Calculated properties

gamma-CuI in F-43m, no. 216 | GW (G0W0 from PBE) | computed bandgap 2.1 eV; vs experimental value: band gap 2.95 eV (sphalerite, 298 K, direct)
RuNi3Si8 in R-3m | GGA-PBE | DOS within ~0.4 eV of EF 0.289 states/eV per atom
Mg2SnSiN4 in C2, +3.6% biaxial strain in the (001) plane | r²SCAN | lattice constant a 10.43 angstrom | b-axis length 4.871 angstrom | cell parameter along the c axis 8.979 angstrom | crystallographic density Dx 4.128 g/cc | mean nearest-neighbour (NN) spacing 1.913 angstrom | shortest Mg–neighbor distance in the first coordination shell 2.095 angstrom
monoclinic zirconium titanium nitride (Zr3Ti4N7) in C2/m, no. 12, uniaxially strained by -0.8% along [001] | GGA-PBEsol | lattice constant a 10.27 angstrom | b-axis length 3.093 angstrom | cell parameter along the c axis 9.211 angstrom | crystallographic density Dx 6.427 g/cc | mean nearest-neighbour (NN) spacing 2.135 angstrom | shortest N–neighbor distance in the first coordination shell 2.112 angstrom
monoclinic SnZnSi2O7 in C2, no. 5 | DFT-LDA | direction-averaged hole mass mh (harmonic mean) 2.101 m0
Sn in P63/mmc | r²SCAN | mean atomic volume 35 Å³/atom; vs experimental value: Sn (I41/amd): volume 27.05 Å³/atom (diffraction)
VNbCN in P3m1, -1.5% biaxial strain in the (0001) plane | DFT-LDA | DOS within ~0.2 eV of EF 0.472 states/eV per atom | average Fermi velocity 3.645 10⁵ m/s
orthorhombic niobium molybdenum oxide (Nb3MoO8) in C222, no. 21, uniaxially strained by +1.5% along [001] | GGA-PBE | DOS within ~0.4 eV of EF 0.168 states/eV per atom
rhombohedral cobalt nickel silicide (CoNiSi4) in R-3m, no. 166, uniaxially strained by +1.5% along [0001] | MACE-MPA-0 (machine-learned potential) | energy difference ΔE with respect to the unstrained lattice 2.062 meV per atom | uniaxial stress (+ tensile, − compressive) 3.275 GPa
rhombohedral tantalum niobium nitride (Ta2NbN3) in R32, no. 155, biaxial ε∥ = -0.8%, (10-10) plane | r²SCAN | computed bandgap 0.0 eV
orthorhombic tungsten molybdenum sulfide (W3MoS8) in Pmm2, no. 25 | rev-vdW-DF2 | crystallographic density Dx 6.970 g/cc | mean nearest-neighbour (NN) spacing 2.414 angstrom | lattice constant a 3.170 angstrom | b-axis length 12.37 angstrom | cell parameter along the c axis 5.490 angstrom | average distance from the S site to its 3 nearest neighbors 2.415 angstrom
trigonal Ga3InSe3S in P3m1, no. 156, uniaxially strained by +3% along [1-100] | PBE+D3(BJ) (remark: without LO-TO splitting) | highest optical phonon frequency at Γ 296 cm⁻¹
tetragonal Fe3Pt2Ni3 intermetallic in P4mm, no. 99, uniaxially strained by -3% along [110] | GGA-PBEsol | magnetization M 1.4 Bohr magnetons per atom
LiCaBi in F-43m | HSE06@PBE | computed bandgap 2.0 eV
IrPdGe in P4/nmm | GGA-PBE (remark: doubtful: it includes the strain energy of another functional's geometry) | E_form -0.2 eV per atom
B2 FeCo | DFT-LDA | elastic stiffness c12 213.8 GPa | elastic stiffness c44 150.7 GPa | largest local magnetic moment (spin contribution) 2.532 μB | Poisson's ratio (Voigt–Reuss–Hill average) 0.323 | polycrystalline longitudinal sound velocity 6.525 km/s | transverse sound velocity vt of the polycrystalline aggregate 3.337 km/s; vs experimental value: ordered moment 2.8 μB (for Fe, ordered alloy, approximate, neutron diffraction and magnetization)
orthorhombic tantalum oxide (Ta2O5) in Pbam, no. 55, biaxial ε∥ = +2.4%, (010) plane | MACE-MPA-0 (machine-learned potential) | mean atomic volume 18 Å³/atom; vs experimental value: unstrained Ta2O5 (Pmmm): volume 12.73 Å³/atom (diffraction)
Zr2WTiSi4 in Pm, -0.8% uniaxial strain along [100] | DFT-LDA | mean atomic volume 15 Å³/atom
monoclinic yttrium tantalum oxide (YTaO4) in P21/c, no. 14 | GGA-PBE | average electron effective mass 1.42 m0
monoclinic lithium calcium gallium arsenide (LiCa4GaAs4) in Cm, no. 8, uniaxially strained by +0.8% along [001] | PET-OMat-S (machine-learned potential) (remark: without LO-TO splitting) | highest optical phonon frequency at Γ 455 cm⁻¹
MoSiC2 in P63mc | PET-MAD-S 1.6 (machine-learned potential) | bulk modulus B 214 GPa
orthorhombic zirconium tungsten molybdenum sulfide (ZrWMo2S8) in Pmm2, no. 25, uniaxially strained by +2% along [100] | PBE+D3(BJ) (remark: doubtful: the average over energy may be far from the value at the Fermi level itself, and can even change the other way) | DOS within ~0.4 eV of EF 0.305 states/eV per atom
tetragonal Cd2SSe in P-4m2, no. 115, uniaxially strained by +1% along [100] | PET-OMat-S (machine-learned potential) (remark: without LO-TO splitting) | highest optical phonon frequency at Γ 233 cm⁻¹
tetragonal rubidium nickel oxide (Rb2NiO2) in I4/mmm, no. 139 | GGA-PBEsol | lattice constant a 4.130 angstrom | cell parameter along the c axis 12.96 angstrom | crystallographic density Dx 3.932 g/cc | mean nearest-neighbour (NN) spacing 2.150 angstrom; vs experimental value: a = 4.166, c = 13.146 Å (diffraction structure determination)
monoclinic rubidium potassium lanthanum telluride (RbKLa2Te4) in C2/m, no. 12 | rev-vdW-DF2 (remark: doubtful: it includes the strain energy of another functional's geometry) | E_form -1.5 eV per atom
hexagonal HfMn6Sn6 intermetallic in P6/mmm, no. 191, biaxial ε∥ = +1.5%, (0001) plane | LAK | computed bandgap 0.0 eV
monoclinic hafnium zirconium nitride (Hf5ZrN6) in C2/m, no. 12, biaxial ε∥ = -1%, (001) plane | GGA-PBEsol | lattice constant a 5.458 angstrom | b-axis length 9.458 angstrom | cell parameter along the c axis 5.546 angstrom | crystallographic density Dx 13.11 g/cc | mean nearest-neighbour (NN) spacing 2.222 angstrom | shortest Zr–neighbor distance in the first coordination shell 2.275 angstrom
LiV2O4 in P21/m | GGA-PBE | lattice constant a 5.043 angstrom | b-axis length 5.800 angstrom | cell parameter along the c axis 5.298 angstrom | crystallographic density Dx 3.704 g/cc | mean nearest-neighbour (NN) spacing 1.935 angstrom | β (conventional cell) 91.23 deg
tetragonal gallium aluminum arsenide (GaAl7As8) in P-4m2, no. 115, biaxial ε∥ = +1%, (001) plane | r²SCAN | energy difference ΔE with respect to the unstrained lattice 1.681 meV per atom | average in-plane stress (tensile positive) 1.165 GPa
rhombohedral indium silver bromide (InAgBr2) in R3m, no. 160, at 3 GPa | PET-OMat-S (machine-learned potential) (remark: doubtful: it relaxed to a cell whose proportions differ from the given one's by over 8%) | mean atomic volume 32 Å³/atom
trigonal Cd3ZnSe2Te2 in P3m1, no. 156 | GGA-PBE | E_form -0.5 eV per atom
orthorhombic platinum palladium silicide (PtPdSi2) in Pmc21, no. 26, uniaxially strained by -2% along [001] | rev-vdW-DF2 | computed bandgap 0.0 eV